Computed values

| formula | symmetry | case | functional | result | expt. |
|---|---|---|---|---|---|
| fluorite-type nickel disilicide | - | - | PET-MAD-S 1.6 (machine-learned potential) | volume 13 Å³ per atom | volume = 13.17 Å³/atom (diffraction) |
| rock-salt CdS | Fm-3m | - | r2SCAN | calculated band gap 0.7 eV | CdS (phase not stated): band gap = 2.4 eV (bulk macrocrystals) |
| SnBa$_{2}$GeO$_{6}$ | P4/mmm | 1 + 1 superlattice | MACE-MPA-0 (machine-learned potential) | volume 14 Å³ per atom | - |
| ordered NiSb$_{0.5}$As$_{0.5}$ | P-6m2 | - | PBEsol | density 8.472 g/cm³; mean distance to the nearest neighbour 2.455 Å; lattice constant a 3.762 Å; lattice constant c 5.023 Å; mean distance from Sb to its 6 nearest neighbours 2.537 Å | - |
| NiPdSeTe | P3m1 | - | SevenNet-0 (machine-learned potential) | volume 19 Å³ per atom | - |
| hexagonal close-packed osmium | - | - | PBE | resistivity times mean free path, ρλ (along c) 4.313 10⁻¹⁶ Ω m² | - |
| Al$_{2}$AsBi | P-4m2 | - | r2SCAN+D3(BJ) | electron effective mass 0.08 electron masses | - |
| GaInAlP$_{3}$ | Pc | 2 + 2 superlattice | GFN1-xTB (tight binding) | bulk modulus 71 GPa | - |